Q: What does DFT-r2SCAN give for CoCrNb [Imma]?
A: The absorption cross section per unit volume of a small sphere in water from 400 to 700 nm is 9.3 μm²/μm³ and the absorption cross section per unit volume of a small sphere in water from 700 to 1350 nm is 3.3 μm²/μm³.

Task: estimate the DFT-r2SCAN result for AgIrBa2C [P4/mmm].
Answer: reflectance at 450 nm 42 %, reflectance at 550 nm 47 %, reflectance at 633 nm 52 % and reflectance at 650 nm 52 %

Task: estimate the GW (G0W0@r2SCAN) result for ReBa2LiN4 [P21/m].
Answer: theoretical electronic band gap 3.2 eV

Q: What does DFT-HSE06 give for Ca4SbNSe [Cmcm]?
A: The theoretical electronic band gap is 1.6 eV.

Q: What does DFT-r2SCAN give for ZnBiBaF7 [P21/c]?
A: The valence-band separation Ev1 − Ev2 is 0.00 eV.

Task: estimate the DFT-r2SCAN result for Pd2ThEu [P21/m].
Answer: average Eu Bader charge 1.22 e, average Th Bader charge 1.60 e and average Pd Bader charge -1.41 e

Q: What does DFT-r2SCAN give for Rb2Se2O7 [C2/c]?
A: The 4p-projected electron count per Rb site in the occupied bands is 6.0, the mean energy of the filled rubidium 4p states measured from the valence band edge is -7.63 eV, the 4p-projected electron count per Se site in the occupied bands is 1.5, the mean energy of the filled selenium 4p states measured from the valence band edge is -4.82 eV, the 2p-projected electron count per O site in the occupied bands is 4.9 and the mean energy of the filled oxygen 2p states measured from the valence band edge is -1.82 eV.

Task: estimate the DFT-r2SCAN result for ordered RhGe0.5Si0.5 [P21/m].
Answer: reflectance at 450 nm 50 %, reflectance at 550 nm 48 %, reflectance at 633 nm 45 % and reflectance at 650 nm 45 %

Task: estimate the DFT-r2SCAN result for CaBiGaO5 [C2/c].
Answer: average Ca Bader charge 1.66 e, average Bi Bader charge 2.67 e, average Ga Bader charge 1.93 e and average O Bader charge -1.25 e

Q: What does DFT-r2SCAN give for PdMnSrGe2 [I-4m2]?
A: The magnetic moment per atom is 0.0 μB per atom.

Task: estimate the DFT-r2SCAN result for OsMo2B2 [Pnnm].
Answer: real part ε1 of the complex permittivity for 633 nm light -2.6 and imaginary part of the dielectric constant at a wavelength of 633 nm 30

Q: What does DFT-r2SCAN give for Mn3Ti3SiAs2 [P-62m]?
A: The unscreened free-carrier plasma energy ħω_p is 2.29 eV, the lowest principal unscreened plasma frequency is 1.97 eV, the ħω of the lowest plasmon is 19.76 eV, the opaque-surface solar absorptance α_sol is 47 %, the visible transmittance T_vis at a film thickness of 10 nm is 25 % and the hyperbolic window width is 0.00 eV.

Task: estimate the DFT-r2SCAN result for V3P [P42/n].
Answer: 3d-projected electron count per V site in the occupied bands 4.0, occupied V 3d band center relative to the Fermi level -1.84 eV, 3p-projected electron count per P site in the occupied bands 3.8 and occupied P 3p band center relative to the Fermi level -5.10 eV

Q: What does DFT-r2SCAN give for ScMnCoP2 [I-4m2]?
A: The EFG tensor eigenvalue Vzz for Sc is -1.87 ×10²¹ V/m², the asymmetry parameter of the electric field gradient at Sc is 0.00, the size of the Sc NMR quadrupolar coupling CQ is 9.93 MHz, the Sc NQR frequency ν_NQR (highest line) is 2.13 MHz, the EFG tensor eigenvalue Vzz for Mn is -0.11 ×10²¹ V/m² and the asymmetry parameter of the electric field gradient at Mn is 0.00.

Q: What does DFT-r2SCAN give for Ag2SeO4 [Fddd]?
A: The EFG tensor eigenvalue Vzz for Ag is -7.05 ×10²¹ V/m², the asymmetry parameter of the electric field gradient at Ag is 0.21, the EFG tensor eigenvalue Vzz for Se is -0.198 ×10²¹ V/m², the asymmetry parameter of the electric field gradient at Se is 0.55, the EFG tensor eigenvalue Vzz for O is 17.0 ×10²¹ V/m² and the asymmetry parameter of the electric field gradient at O is 0.20.

Task: estimate the r2SCAN shifted to the HSE06 gap result for RbCa(NH2)3 [C2/c].
Answer: direct absorption edge (α = 1 μm⁻¹) 3.65 eV, theoretical offset of the absorption onset above the band gap 0.17 eV, direct absorption edge (α = 10 μm⁻¹) 5.85 eV, α at 589 nm (direct transitions only) 0.00 per μm and theoretical maximum power conversion efficiency of a 0.5 μm thick solar cell from direct absorption 0.6 %

Q: What does DFT-r2SCAN give for Zn2Au7Ca2 [C2/m]?
A: The ρλ along the worst axis is 29.5 ×10⁻¹⁶ Ω m².

Q: What does DFT-r2SCAN give for Zn4Mn12CN3 [P4/mmm]?
A: The 2p-projected electron count per N site in the occupied bands is 4.4 and the occupied N 2p band center relative to the Fermi level is -6.44 eV.

Task: estimate the DFT-r2SCAN result for TaFe4In [F-43m].
Answer: magnetic moment per atom 1.3 μB per atom

Q: What does r2SCAN+rVV10 give for C16H18N2O9 [P1]?
A: The cell volume per atom is 9 A^3/atom.
Experiment gives C16H18N2O9 (P1) a volume of 9.63 Å³/atom (296 K, diffraction).

Q: What does DFT-r2SCAN give for MgTiCoIr [F-43m]?
A: The D(EF) with spin-orbit interaction is 0.29 per eV per atom and the atomization energy per atom with SOC is 4.85 eV per atom.

Q: What does DFT-r2SCAN give for Li2UNb3N6 [C2/m]?
A: The formation energy is -1.3 eV per atom.

Q: What does r2SCAN+rVV10 give for RbIn2GaI8 [P-3]?
A: The 4p-projected electron count per Rb site in the occupied bands is 6.0, the mean energy of the filled rubidium 4p states measured from the valence band edge is -11.14 eV, the 5s-projected electron count per In site in the occupied bands is 1.1, the mean energy of the filled indium 5s states measured from the valence band edge is -6.43 eV, the 5p-projected electron count per In site in the occupied bands is 1.7 and the 4s-projected electron count per Ga site in the occupied bands is 1.9.

Task: estimate the DFT-r2SCAN result for PdRhLa2As2O2 [P-4m2].
Answer: EFG tensor eigenvalue Vzz for As 1.61 ×10²¹ V/m², asymmetry parameter of the electric field gradient at As 0.18, size of the As NMR quadrupolar coupling CQ 12.1 MHz and As NQR frequency ν_NQR (highest line) 6.07 MHz